Calculated properties

GGA-PBE predicts that a neutral Ir vacancy in WRuIr2O8 (Cmmm) (24-atom cell) has a density of states N(E) averaged over approximately EF ± 0.4 eV of 0.387 states/eV per atom.

rSCAN gives the neutral point defect Ge_i in BeGeAsP (Pm) (cell size N_atoms = 32) a density of states N(E) averaged over approximately EF ± 0.4 eV of 0.167 states/eV per atom.

GGA-PBE gives a (010)-oriented surface of GeSi2N4 (P21/m) (5.9 Å thick film) (remark: doubtful: it includes the strain energy of another functional's geometry) an E_surf of 2.30 J/m².

GGA-PBEsol predicts that the point defect S_P in WP (tungsten monophosphide) (P-6m2) (1-in-18 replacement) has a density of states N(E) averaged over approximately EF ± 0.4 eV of 0.369 states/eV per atom.

GGA-PBEsol gives a (11-20)-oriented surface of SnPb2SeTe2 (P-3m1) (6.6 Å thick film) an E_surf of 0.52 J/m².

rev-vdW-DF2 predicts that a neutral Te interstitial in NbWS2Te2 (P-6m2) (24-atom cell) has a maximum host-atom displacement Δr_max of 1.180 Å.

GGA-PBEsol gives the point defect Hf_Sc (site 1 of 2) in Sc3In2N5 (C2/m) (1-in-9 replacement) a calculated largest gap near EF of 1.333 eV and a calculated electronic gap between occupied and empty levels of 0.000 eV.

PBE+D3(BJ) predicts that Sb substituting for Se in chalcopyrite AgGaSe2 (I-42d) (6.25% Sb) has a largest local spin magnetic moment μ_spin of 0.179 μ_B.

GGA-PBEsol gives Pd5PtZnAl (P4/mmm) a density of states N(E) averaged over approximately EF ± 0.4 eV of 0.775 states/eV per atom and an E_mix (ref. Pt6ZnAl and Pd6ZnAl, both P4/mmm) of -4.062 meV/atom.

GGA-PBEsol predicts that Br substituting for Se (3-fold site) in Ir3Te4Se4 (P-1) (1 in 12) has a unit-cell edge length a of 6.114 Å, a unit-cell parameter b of 6.172 Å, a lattice constant c of 6.249 Å, an average distance from the impurity site to the 3 nearest atoms of 2.758 Å and a relative change in volume per atom of 0.355 %.

MEAM (force field) predicts that FeCo2Ni2 (C2/m) has a volume per atom of 11.2 Å³ per atom.

LDA gives the point defect S_Se in SbSeI (antimony selenide iodide) (Pnma) (1-in-8 replacement) a calculated largest gap near EF of 1.224 eV and a calculated electronic gap between occupied and empty levels of 1.224 eV. Measurements on undoped SbSeI (Pnma) find an optical gap of 1.63 eV (optical absorption).

PET-OMat-S+D3(BJ) (machine-learned potential) gives the (001) surface of SrZnO2 (Pnma) (16.9 Å film) an E_surf of 1.25 J/m².

GGA-PBEsol gives Ga substituting for Cd (site 2 of 2) in CdZn2S3 (P3m1) (1 in 6) a unit-cell edge length a of 3.871 Å and a relative change in volume per atom of -0.087 %.

PBE0@PBE gives the neutral point defect V_O (site 4 of 6) in Hf2ZrMoO8 (Amm2) (cell size N_atoms = 24) (remark: doubtful: the step to a band edge, which was taken from another method's bands, may not hold here) a calculated largest gap near EF of 2.409 eV and a calculated electronic gap between occupied and empty levels of 2.409 eV.

LAK predicts that the (11-20) surface of wurtzite BP (P63mc) (8.0 Å film) (remark: doubtful: it includes the strain energy of another functional's geometry) has an E_surf of 1.72 J/m².

r²SCAN predicts that a (110)-oriented surface of antifluorite dimagnesium stannide (14.3 Å thick film) (remark: doubtful: it includes the strain energy of another functional's geometry) has an E_surf of 0.68 J/m².

SevenNet-l3i5 (machine-learned potential) gives the neutral point defect Ti_Ca in SrCaTi2O6 (I-42m) (vs. pure elements, 40 atoms/cell) a formation enthalpy of 2.57 eV.

PET-MAD-S 1.6 (machine-learned potential) gives the (010) surface of BaGa2As2 (P21/c) (14.8 Å film) an E_surf of 0.77 J/m².

r²SCAN gives CoNiCu2 (Pmmm) a density of states N(E) averaged over approximately EF ± 0.2 eV of 0.834 states/eV per atom, a Fermi velocity averaged over the Fermi surface of 3.192 10⁵ m/s, a spin polarization near the Fermi level of -64.76 % and a largest local spin magnetic moment μ_spin of 1.946 μ_B.

HSE gives a (11-20)-oriented surface of LiCuClBr (P3m1) (7.8 Å thick film) a calculated Eg^dir of 4.112 eV.

LDA gives PbSiGe2 (P-4m2) a density of states N(E) averaged over approximately EF ± 0.4 eV of 0.130 states/eV per atom, a max. Γ phonon freq. (computed cell) of 353.6 cm^-1 and an E_mix (ref. SiGe and PbGe, both F-43m) of 71.76 meV/atom.

HSEsol gives a (0001)-oriented surface of ScInO3 (R-3) (19.1 Å thick film) a calculated Eg^dir of 4.463 eV.

LDA gives MgS (F-43m) a volume per atom of 22.4 Å³ per atom. In experiments on MgS (Fm-3m), the volume is 17.61 Å³/atom (diffraction).